DFT results

According to B3PW91, tetragonal BaSrTe2 (space group P4/mmm) has a calculated smallest direct gap of 2.811 eV. According to MN12-SX, monoclinic GaBiSe (space group P2_1/m) has a calculated smallest direct gap of 1.024 eV. At the GW (G0W0@HSE06) level, CsScSeTe (space group R3m) shows a calculated smallest direct gap of 2.546 eV. Experiment gives InGaO3 (β-Ga2O3 type, C2/m) a band gap of 3.3 eV (approximate). At the HISS level, hexagonal InGaO3 (space group P6_3/mmc) shows a calculated smallest direct gap of 4.598 eV. As measured, unstrained BeTe (F-43m) has a smallest direct gap of 4.2 eV. According to DD-RSH-CAM, cubic beryllium telluride (space group F-43m) (+1% uniaxial strain along [001]) has a calculated smallest direct gap of 4.628 eV. At the optB88-vdW level, rhombohedral MgHgO2 (space group R-3m) (at 8 GPa) shows a calculated smallest direct gap of 2.202 eV. When La3TaO7 (orthorhombic weberite, Cmcm) is measured, the band gap is 4.6 eV. According to evGW0@r2SCAN, orthorhombic La3TaO7 (space group C222_1) has a calculated smallest direct gap of 6.043 eV. According to r2SCAN+D3(BJ), PCl3 (space group P-1) has a calculated smallest direct gap of 3.947 eV. At the HSE level, trigonal ScGa4AlAs6 (space group P3m1) shows a calculated smallest direct gap of 1.580 eV. At the HSE level, orthorhombic Mg3HgS3Te (space group Pmm2) shows a calculated smallest direct gap of 1.719 eV. At the r2SCAN50 level, orthorhombic Al3P2As (space group Pmm2) shows a calculated smallest direct gap of 4.271 eV. At the LMBJ level, monoclinic In2GaAlP4 (space group Cm) (-3.6% biaxial strain in the (100) plane, other dimensions held) shows a calculated smallest direct gap of 2.023 eV. Experiment gives Cd0.25Zn0.75S (alloy, P63mc) a band gap of 3.2 eV (film, optical absorption). At the HSE level, rhombohedral CdZn3S4 (space group R3m) (at 6 GPa) shows a calculated smallest direct gap of 2.901 eV. At the HISS+SOC level, tetragonal MgHg4Se5 (space group I-4) shows a calculated smallest direct gap of 0.801 eV and a directionally averaged hole effective mass (harmonic mean) of 0.160 m_0. At the evGW0@r2SCAN level, monoclinic YScAl2N4 (space group P2/m) (+1.2% biaxial strain in the (001) plane) shows a calculated smallest direct gap of 1.876 eV. At the HSE level, triclinic SrAuF5 (space group P-1) shows a calculated smallest direct gap of 4.211 eV.